DFT results

[SCAN] WRu (P-6m2, no. 187): electronic density of states near the Fermi level (within about 0.2 eV) = 0.711 states/eV per atom, avg. Fermi velocity v_F = 5.524 10⁵ m/s
[r²SCAN] SrMgVO4 (I4mm, no. 107): electronic density of states near the Fermi level (within about 0.2 eV) = 0.286 states/eV per atom, spin polarization near the Fermi level = 96.06 %, largest local magnetic moment (spin contribution) = 0.767 μB
[PBE] Zr2Ti3N5 (C2/m), +0.75% biaxial strain in the (001) plane: electronic density of states near the Fermi level (within about 0.2 eV) = 0.429 states/eV per atom, energy relative to the unstrained structure = 1.828 meV per atom, average in-plane normal stress (+ tensile, − compressive) = 3.776 GPa
[AM05] PbCuH4 (P4/mmm, no. 123): electronic density of states near the Fermi level (within about 0.2 eV) = 0.205 states/eV per atom
[PW91] Cu2TlSe2 (I4/mmm, no. 139), (100) biaxial strain, ε = +1.2%: electronic density of states near the Fermi level (within about 0.2 eV) = 0.450 states/eV per atom
[PBE] TaS2 (Pnnm): electronic density of states near the Fermi level (within about 0.2 eV) = 0.540 states/eV per atom
[PBEsol] face-centered cubic aluminum: electronic density of states near the Fermi level (within about 0.2 eV) = 0.400 states/eV per atom, avg. Fermi velocity v_F = 14.99 10⁵ m/s
[r²SCAN] Fe5Co2 (Fmmm, no. 69), (001) biaxial strain, ε = +1.6%: electronic density of states near the Fermi level (within about 0.2 eV) = 0.419 states/eV per atom, spin polarization near the Fermi level = -40.41 %, largest local magnetic moment (spin contribution) = 2.706 μB
[PBE] TaMoIrCo5 (Amm2, no. 38): electronic density of states near the Fermi level (within about 0.2 eV) = 0.811 states/eV per atom, spin polarization near the Fermi level = 12.02 %, largest local magnetic moment (spin contribution) = 0.658 μB
[TPSS] silicon carbide (P63/mmc, no. 194): electronic density of states near the Fermi level (within about 0.2 eV) = 0.105 states/eV per atom
[MS2] Zr2NbV2Re (C2/m, no. 12): electronic density of states near the Fermi level (within about 0.2 eV) = 1.062 states/eV per atom
[LDA] WReTe4 (P-6m2, no. 187): electronic density of states near the Fermi level (within about 0.2 eV) = 0.628 states/eV per atom, spin polarization near the Fermi level = 5.78 %, largest local magnetic moment (spin contribution) = 0.155 μB
[LDA] Bi2Te3-type indium(III) telluride: electronic density of states near the Fermi level (within about 0.2 eV) = 0.322 states/eV per atom
[LDA] iron vanadate (Cmmm, no. 65): electronic density of states near the Fermi level (within about 0.2 eV) = 0.723 states/eV per atom, spin polarization near the Fermi level = -60.93 %, largest local magnetic moment (spin contribution) = 1.357 μB; vs measured: FeVO4 (P-1): ordered moment 4.51 μB (for Fe, the largest of three sites, along the ellipse's major axis, at 2 K, by neutron diffraction)
[PBE] RuPdNi2Ge4 (Pm, no. 6), -2.25% (001) biaxial strain, out-of-plane dimension fixed: electronic density of states near the Fermi level (within about 0.2 eV) = 0.304 states/eV per atom, energy relative to the unstrained structure = 15.09 meV per atom, average in-plane normal stress (+ tensile, − compressive) = -7.785 GPa
[PBE] InSnO3Br (Pmmm, no. 47) (remark: doubtful): electronic density of states near the Fermi level (within about 0.2 eV) = 0.123 states/eV per atom
[r²SCAN] Bi2RuFeO6 (R3, no. 146): electronic density of states near the Fermi level (within about 0.2 eV) = 0.499 states/eV per atom, spin polarization near the Fermi level = 59.99 %, largest local magnetic moment (spin contribution) = 3.965 μB
[r²SCAN] In (I4/mmm): electronic density of states near the Fermi level (within about 0.2 eV) = 0.430 states/eV per atom, avg. Fermi velocity v_F = 15.73 10⁵ m/s, single-crystal elastic constant C11 = 47.87 GPa, single-crystal elastic constant C12 = 38.64 GPa, single-crystal elastic constant C13 = 39.55 GPa, single-crystal elastic constant C33 = 47.09 GPa; vs measured: C11 45.4 GPa (body-centered tetragonal, single crystal, 298 K, adiabatic), C12 40.56 GPa (bct, single crystal, 77 K), C13 40.51 GPa (tetragonal), C33 45.1 GPa (tetragonal, single crystal)
[r²SCAN] MoCrSe6 (Pm, no. 6), at 3 GPa: electronic density of states near the Fermi level (within about 0.2 eV) = 0.273 states/eV per atom
[PBE] LaCoAl2 (Cmmm, no. 65), (001) biaxial strain, ε = +1%: electronic density of states near the Fermi level (within about 0.2 eV) = 0.974 states/eV per atom, energy relative to the unstrained structure = 1.527 meV per atom, average in-plane normal stress (+ tensile, − compressive) = 0.948 GPa
[LAK] InGa2As2Bi (P3m1, no. 156), lattice parameters set to InGa2Sb2Bi values: electronic density of states near the Fermi level (within about 0.2 eV) = 0.066 states/eV per atom
[PBEsol] Co5Pd (R32, no. 155): electronic density of states near the Fermi level (within about 0.2 eV) = 0.882 states/eV per atom, spin polarization near the Fermi level = -67.24 %, largest local magnetic moment (spin contribution) = 1.700 μB
[rev-vdW-DF2] NbMoPt6 (P-6m2, no. 187), under uniaxial strain of -2% in the [0001] direction: electronic density of states near the Fermi level (within about 0.2 eV) = 0.670 states/eV per atom, energy relative to the unstrained structure = 6.913 meV per atom, uniaxial tensile stress (negative in compression) = -7.160 GPa
[rSCAN] V2O2Se (I41md, no. 109), at 4.5 GPa: electronic density of states near the Fermi level (within about 0.2 eV) = 0.598 states/eV per atom, spin polarization near the Fermi level = 70.89 %, largest local magnetic moment (spin contribution) = 1.538 μB
[PBE] Ni2AlFe (P4/mmm, no. 123), under uniaxial strain of +3% in the [001] direction: electronic density of states near the Fermi level (within about 0.2 eV) = 0.754 states/eV per atom, avg. Fermi velocity v_F = 3.238 10⁵ m/s, spin polarization near the Fermi level = -50.28 %, largest local magnetic moment (spin contribution) = 2.762 μB, energy relative to the unstrained structure = 1.962 meV per atom, uniaxial tensile stress (negative in compression) = 2.013 GPa
[PBEsol] TiNbO4 (Cmmm, no. 65), under uniaxial strain of +3% in the [001] direction: electronic density of states near the Fermi level (within about 0.2 eV) = 0.653 states/eV per atom
[PBE] ordered Zr0.5Ti0.5Si2 (F222, no. 22): electronic density of states near the Fermi level (within about 0.2 eV) = 0.350 states/eV per atom
[PBE] Ag2Hg (I4/mmm, no. 139): electronic density of states near the Fermi level (within about 0.2 eV) = 0.287 states/eV per atom, avg. Fermi velocity v_F = 11.87 10⁵ m/s, E − E(P6/mmm) = -56.99 meV per atom
[PBEsol] TiTaRuCu (P4mm, no. 99): electronic density of states near the Fermi level (within about 0.2 eV) = 0.590 states/eV per atom, avg. Fermi velocity v_F = 2.748 10⁵ m/s
[rVV10] VSnAs2Cl2 (P2/m), at 1.5 GPa: electronic density of states near the Fermi level (within about 0.2 eV) = 0.546 states/eV per atom, spin polarization near the Fermi level = 39.90 %, largest local magnetic moment (spin contribution) = 0.774 μB
[LDA] ReSSe (P63mc, no. 186), lattice parameters set to WSSe values: electronic density of states near the Fermi level (within about 0.2 eV) = 0.835 states/eV per atom
[WC] PbSiGe2 (P3m1, no. 156): electronic density of states near the Fermi level (within about 0.2 eV) = 0.143 states/eV per atom